DFT results

## Al (Fm-3m)
DFT-LDA results
volume per atom: 15.8 Å³/atom
experiment: volume 16.41 Å³/atom (diffraction)

## cubic MnZrF$_{6}$, +1% (001) biaxial strain
PBEsol+DMFT results
largest paramagnetic-state d-shell local moment at long times: 4.920 μ_B
max. d-shell μ$_{inst}$: 4.928 μ_B